DFT results

1. WNi9Pt2 (C2/m): DFT (r2SCAN) formation energy per atom -0.07 eV per atom
2. UReB4 (P2/m): DFT (r2SCAN) formation energy per atom -0.45 eV per atom
3. stibiocolumbite (NbSbO4): DFT (r2SCAN) formation energy per atom -2.31 eV per atom
4. NiCrO3(SeO4) (P21): r2SCAN+U formation energy per atom -1.18 eV per atom
5. AgAuIn2S4 (I-42m): r2SCAN+rVV10 formation energy per atom -0.45 eV per atom
6. Pb2Hf4N3 (P-3m1): DFT (r2SCAN) formation energy per atom -1.26 eV per atom
7. ZrGe8Si3Se24 (P1): r2SCAN+rVV10 formation energy per atom -0.42 eV per atom
8. W18ReS35 (P3m1): r2SCAN+rVV10 formation energy per atom -0.81 eV per atom
9. LiNiAu6 (Fm-3m): DFT (r2SCAN) formation energy per atom -0.13 eV per atom
10. Ti2Co2AlSi (P21/m): DFT (r2SCAN) formation energy per atom -0.54 eV per atom
11. Ca2HfRh4Al (I4/mmm): DFT (r2SCAN) formation energy per atom -0.73 eV per atom
12. TiTa6MoP8 (Cmm2): DFT (PBEsol) formation energy per atom -1.03 eV per atom
13. TiSeS (P-3m1): r2SCAN+D4 formation energy per atom -1.42 eV per atom
14. CsThAu2Sb2 (P63/mmc): DFT (r2SCAN) formation energy per atom -0.78 eV per atom
15. NiGa2 (I4/mmm): DFT (r2SCAN) formation energy per atom -0.35 eV per atom
16. 2H-MoSe2: DFT (r2SCAN) formation energy per atom -0.75 eV per atom; vs experiment: formation enthalpy -234.2 kJ/mol (powder, 298.15 K, fluorine-combustion calorimetry)
17. Hf12GaC9Bi6 (P-31m): DFT (r2SCAN) formation energy per atom -0.78 eV per atom
18. Mg12Zn3InSe16 (R3m): DFT (r2SCAN) formation energy per atom -1.26 eV per atom
19. CuAl3PN5 (P21): r2SCAN+rVV10 formation energy per atom -1.16 eV per atom
20. MgSnO3 (R3c): DFT (r2SCAN) formation energy per atom -2.31 eV per atom
21. Na2Li2ZnTeO6 (Fddd): hybrid DFT (HSE06) formation energy per atom -1.62 eV per atom
22. KSc6Zr2N9 (P-3m1): DFT (r2SCAN) formation energy per atom -1.97 eV per atom
23. famatinite-type In3GaAs4 (I-42m): HSE06+D3 formation energy per atom -0.31 eV per atom
24. LuAlTeS2 (R-3m): HSE06+D3 formation energy per atom -1.47 eV per atom